trigonal Co$_6$CAs$_2$ (P$\bar{3}$1m), at 10 GPa by HSE03 -> computed band-gap energy 0.00 eV
monoclinic Ag$_4$SiGeS$_6$ (Cm), at 6 GPa by TPSS -> electron band mass 0.28 m_e
Ir2MnZn5 (I4/mmm) by r²SCAN -> net spin moment 0.49 μB per atom
tetragonal HfZr$_4$C$_4$O (I4/mmm) by SevenNet-l3i5 (machine-learned potential) -> average volume per atom 12.9 Å³/atom
trigonal Ru$_2$AgCu$_5$ (P3m1) by GGA-PBEsol -> average volume per atom 12.7 Å³/atom
monoclinic Hg$_3$PI$_3$ (Pm), lattice parameters set to Hg$_3$AsI$_3$ values by HSE -> computed band-gap energy 1.32 eV
orthorhombic CS$_2$ (Pbcn), at 1 GPa by HISS -> computed band-gap energy 3.94 eV
C18H10F2N2Se4 (P-1) by r2SCAN-L -> density of states within about 0.4 eV of the Fermi energy 0.096 states/eV per atom
tetragonal W$_3$Pd$_2$ (I4/mmm) by TM -> density of states within about 0.2 eV of the Fermi energy 0.741 states/eV per atom
orthorhombic FeCo (Pnma) by GGA-PBEsol -> average volume per atom 10.9 Å³/atom; vs experiment: FeCo (Pm-3m): volume = 11.66 Å³/atom (diffraction)
LiCdI3 (C2/m) by vdW-DF3-opt1 (remark: doubtful: it includes the strain energy of another functional's geometry) -> formation energy from the elements -1.09 eV per atom
rhombohedral PdNi$_5$Te$_6$Se$_2$ (R3m), at 1.5 GPa by PBEsol+DMFT -> largest long-lived d-shell local moment in the paramagnetic state 0.122 μ_B, instantaneous d-shell moment (maximum over sites) 1.036 μ_B, quasiparticle mass enhancement 1.232
Ga7P2Bi2Sb3 (R3m) by PET-OMat-S (machine-learned potential) (remark: without LO-TO splitting) -> top zone-centre optical mode 329 cm⁻¹
monoclinic Cu$_4$Hf$_2$Se$_5$S (Pm) by PET-OMat-S (machine-learned potential) -> average volume per atom 21.3 Å³/atom
triclinic C$_7$H$_{11}$NO$_5$ (P$\bar{1}$) by HSE06+D3(BJ) (remark: doubtful: the cell may not be fully relaxed) -> computed minimum direct band gap 3.936 eV, harmonic mean of the directional hole effective masses 6.711 m_e
tetragonal MgMn$_2$Rh$_3$ (P4/mmm) by LAK -> computed band-gap energy 0.00 eV
trigonal Ta$_2$W$_2$S$_7$Te (P3m1) by r2SCAN+D3(BJ) -> formation energy from the elements -0.98 eV per atom
rhombohedral In$_6$GaSb$_7$ (R3) by r2SCAN+rVV10 -> average volume per atom 33.7 Å³/atom
orthorhombic UO$_2$Br (Cmcm) by LDA -> net spin moment 0.25 μB per atom
monoclinic C$_{10}$H$_4$F$_3$NO$_2$S (P2$_1$/c), at 2 GPa by HSE06+D3(BJ) -> computed minimum direct band gap 3.760 eV
tetragonal CoIn$_6$ (P4/mmm), -2% [100] uniaxial strain by HSE -> average volume per atom 22.9 Å³/atom
monoclinic ZrTaAg$_8$ (C2/m) by r²SCAN -> average volume per atom 17.6 Å³/atom
Cs8SeSTe2 (P2/m), on the lattice of Rb8SeSTe2 by HSE -> computed band-gap energy 2.82 eV
monoclinic Au$_2$CO$_3$ (P2$_1$/m) by HSE06+D3(BJ) -> computed minimum direct band gap 2.402 eV
monoclinic Pb$_2$Zr$_3$O$_8$ (C2/m) by SevenNet-l3i5 (machine-learned potential) (remark: without LO-TO splitting) -> top zone-centre optical mode 597 cm⁻¹
tetragonal Os$_4$Au$_5$ (I4/mmm) by TM -> formation energy from the elements 0.50 eV per atom
triclinic C$_{22}$H$_{15}$I$_2$O$_6$P (P1) by rVV10 -> D$_{calc}$ 2.010 g/cm³, mean nearest-neighbor separation 1.217 Å, unit cell dimension a 7.987 Å, b-axis lattice constant 8.604 Å, c lattice constant 9.567 Å, mean distance between the I site and its first-shell neighbors 2.160 Å
Li7Nb12N24 (P-1), on the lattice of Li7Nb12O24 by r²SCAN -> compression modulus 132 GPa
tetragonal Sr$_2$TeSe$_2$ (I4/mmm), at 2 GPa by LAK -> electron band mass 0.34 m_e
tetragonal Ti$_2$CoPt$_2$CuAl$_2$ (P$\bar{4}$m2) by MACE-MPA-0 (machine-learned potential) (remark: not the ground state) -> formation energy from the elements -0.74 eV per atom
monoclinic C$_{12}$H$_{28}$NiP$_2$Se$_4$ (P2$_1$/c), at 4.5 GPa by LDA (remark: doubtful) -> harmonic mean of the directional hole effective masses 8.419 m_e
orthorhombic CdZnSe$_2$ (Pna2$_1$) by r²SCAN -> formation energy from the elements -0.79 eV per atom